DFT results

| compound | symmetry | functional | maximum on-site magnetic moment [Bohr magnetons] | saturation magnetic polarisation J_s [T] | energy advantage of parallel spin alignment over the best alternative arrangement [meV per magnetic atom] | experimental value |
|---|---|---|---|---|---|---|
| rubidium ferrite | #182 | r²SCAN+U | 3.65 | 0.00 | -351 | RbFeO2 (Pbca): ordered moment = 3.925 μB (for Fe, neutron powder diffraction) |